First-principles data

SevenNet-l3i5 (machine-learned potential) gives BaBiS2F (P4/nmm) a cell volume per atom of 25.4 Å^3/atom.
DFT-PBEsol predicts that Pt4NiAl4Co (Amm2) has a DOS near E_F (about ±0.4 eV) of 0.523 states/eV per atom, a spin polarisation of the electronic states near the Fermi level of -12.89 %, an arithmetic mean of the Voigt and Reuss shear moduli of 84.89 GPa, a polycrystalline Young's modulus (Hill) of 224.0 GPa, a frequency of the highest optical mode at Γ in the computed cell of 364.3 cm-1 and a max. atomic spin moment m_s of 0.188 Bohr magnetons.
DFT-r2SCAN predicts that L10 NiFe (P4/mmm) has a DOS near E_F (about ±0.4 eV) of 0.623 states/eV per atom, a spin polarisation of the electronic states near the Fermi level of -57.25 % and a max. atomic spin moment m_s of 2.958 Bohr magnetons. As measured, NiFe (alloy, Fm-3m) has an ordered moment of 2.6 μB (for Fe, neutron diffuse scattering).
DD-r²SCANH predicts that Sb substituting for Se in K2HgSeTe (P21/m) (1 in 6) has a calculated widest band gap in the vicinity of the Fermi level of 1.897 eV, a calculated highest occupied to lowest unoccupied eigenvalue gap of 1.897 eV, a M_tot per cell of 1 Bohr magnetons and a max. atomic spin moment m_s of 0.538 Bohr magnetons.
DFT-r2SCAN gives the neutral point defect V(W) in Zr2WSi2 (P4/mbm) (30-atom cell, chemical potentials of the pure elements) an E_f of 2.03 eV.
DFT-PBEsol predicts that the point defect Zr(Sc) (12-fold site) in Sc5Pd2Au (I4/mcm) (on 1 of 20 sublattice sites) has a substitutional energy of 0.44 eV.
DFT (LDA) predicts that the point defect Bi(Se) in a sheet of ScAgP2Se6 (on 1 of 18 sublattice sites) (remark: doubtful) has an E_vac − E_F of 5.28 eV.
DFT-r2SCAN gives SrCaTi2F12 (R-3m) a heat of formation of -3.88 eV/atom.